Calculated properties

Within DFT (LDA), orthorhombic MoZrTa₂Si₂ (Fmm2) is found to have a volume of 15.8 Å³/atom. Within DFT (PBEsol), CsBeBrCl2 (Cc) (+2.4% uniaxial strain along [100]) is found to have a volume of 31.6 Å³/atom. orthorhombic La₂AgCu (Amm2) was studied in SG4, where its volume equals 25.6 Å³/atom. L12 TiPd3 (Pm-3m) (+1.5% uniaxial strain along [111]) was studied in DFT (r2SCAN), where its volume equals 14.9 Å³/atom. Experiment gives unstrained TiPd3 (Pm-3m) a volume of 13.94 Å³/atom (diffraction).